CoCuGe₂ (space group Pmn2₁, #31) was studied in PET-OMat-S (machine-learned potential) (remark: without LO-TO splitting), where its ω_max(Γ) equals 256 cm⁻¹.
ordered Mg₀.₅Zn₀.₅F₂ (space group Cmmm, #65) was studied in PBE (remark: without LO-TO splitting), where its ω_max(Γ) equals 491 cm⁻¹.
Within MACE-MPA-0 (machine-learned potential), ordered NiGe₀.₅Si₀.₅ (space group Pmn2₁, #31) (remark: without LO-TO splitting) is found to have an ω_max(Γ) of 355 cm⁻¹.
InGaS₃ (space group R3c, #161) was studied in PET-OMat-S (machine-learned potential) (remark: without LO-TO splitting), where its ω_max(Γ) equals 337 cm⁻¹.
SnPtS₄ (space group P2/m, #10) was studied in LDA (remark: without LO-TO splitting), where its ω_max(Γ) equals 337 cm⁻¹.
NbCoPb (space group F4̄3m, #216) was studied in PBE (remark: without LO-TO splitting), where its ω_max(Γ) equals 232 cm⁻¹.
PtGeO₃ (space group Cc, #9) was studied in PBEsol (remark: without LO-TO splitting), where its ω_max(Γ) equals 680 cm⁻¹.
Within PET-OMat-S (machine-learned potential), Fe₃Co₂Ni (space group Cmmm, #65) (remark: without LO-TO splitting) is found to have an ω_max(Γ) of 273 cm⁻¹.
TiSiC₂ (space group P6₃mc, #186) was studied in PBE (remark: without LO-TO splitting), where its ω_max(Γ) equals 781 cm⁻¹.
Mg₃H₂Cl₄ (space group I4/mmm, #139) was studied in PBEsol (remark: without LO-TO splitting), where its ω_max(Γ) equals 1677 cm⁻¹.
Within PET-MAD-S 1.6 (machine-learned potential), SrLaBi (space group I4/mmm) (remark: without LO-TO splitting) is found to have an ω_max(Γ) of 118 cm⁻¹.
MoPBr (space group P63mc) was studied in PBE+D3(BJ) (remark: without LO-TO splitting), where its ω_max(Γ) equals 406 cm⁻¹.
Ge4S2SeTe (space group Cm) was studied in PBEsol (remark: without LO-TO splitting), where its ω_max(Γ) equals 236 cm⁻¹.
ScAlO3 (space group R3c) was studied in rigid-ion Morse (force field) (remark: without LO-TO splitting), where its ω_max(Γ) equals 826 cm⁻¹.
NaInF₄ (space group R3̄m, #166) was studied in SevenNet-0 (machine-learned potential) (remark: without LO-TO splitting), where its ω_max(Γ) equals 451 cm⁻¹.
ordered FeGe₀.₅Si₀.₅ (space group P2₁, #4) was studied in MACE-MPA-0 (machine-learned potential) (remark: without LO-TO splitting), where its ω_max(Γ) equals 347 cm⁻¹.
Within PET-OMat-S (machine-learned potential), CoAl₇ (space group C2/m, #12) (remark: without LO-TO splitting) is found to have an ω_max(Γ) of 401 cm⁻¹.
Within MACE-MPA-0 (machine-learned potential), ordered Sb₂Se₀.₅Te₂.₅ (space group Cm, #8) (remark: without LO-TO splitting) is found to have an ω_max(Γ) of 174 cm⁻¹.
Within PET-OMAD-S (machine-learned potential), HfTa₂Nb₂C₅ (space group Imm2, #44) (remark: without LO-TO splitting) is found to have an ω_max(Γ) of 653 cm⁻¹.
magnesium metasilicate (space group R3c, #161) was studied in MACE-MPA-0 (machine-learned potential) (remark: without LO-TO splitting), where its ω_max(Γ) equals 823 cm⁻¹. Experiment gives MgSiO3 (R-3) a highest zone-centre phonon of 802 cm⁻¹ (powder, 293 K, Raman spectroscopy).
Within PBEsol, CaSiGe (space group R3m, #160) (remark: without LO-TO splitting) is found to have an ω_max(Γ) of 330 cm⁻¹.
Within MACE-MPA-0 (machine-learned potential), Ni₃Sn₂Sb₂ (space group C2/m, #12) (remark: without LO-TO splitting) is found to have an ω_max(Γ) of 220 cm⁻¹.
Within PBEsol, Cu4OS (space group P-43m) (remark: without LO-TO splitting) is found to have an ω_max(Γ) of 612 cm⁻¹.
PdNiGeSi (space group Pmn2₁, #31) was studied in SevenNet-l3i5 (machine-learned potential) (remark: without LO-TO splitting), where its ω_max(Γ) equals 364 cm⁻¹.
Within MACE-MPA-0 (machine-learned potential), Ti₂CoNiSi₂ (space group Pmn2₁, #31) (remark: without LO-TO splitting) is found to have an ω_max(Γ) of 407 cm⁻¹.
Within PET-OMat-S+D3(BJ) (machine-learned potential), BiSb₃Se₃Te₃ (space group Pm, #6) (remark: without LO-TO splitting) is found to have an ω_max(Γ) of 179 cm⁻¹.
ordered LiTa₀.₅Nb₀.₅N₂ (space group C2/m, #12) was studied in LDA (remark: without LO-TO splitting), where its ω_max(Γ) equals 714 cm⁻¹.
Within MACE-MPA-0 (machine-learned potential), TiVO₄ (space group P4̄2₁m, #113) (remark: without LO-TO splitting) is found to have an ω_max(Γ) of 717 cm⁻¹.
Within PBEsol, PbCdSeTe (space group R3m, #160) (remark: without LO-TO splitting) is found to have an ω_max(Γ) of 131 cm⁻¹.
PtPd₃Ni₂Si₃ (space group Amm2, #38) was studied in PET-OMat-S (machine-learned potential) (remark: without LO-TO splitting), where its ω_max(Γ) equals 383 cm⁻¹.
Within PBEsol, PtPdSi (space group I4̄m2, #119) (remark: without LO-TO splitting) is found to have an ω_max(Γ) of 335 cm⁻¹.
Within SevenNet-0 (machine-learned potential), W2GeSi3 (space group Cmmm) (remark: without LO-TO splitting) is found to have an ω_max(Γ) of 335 cm⁻¹.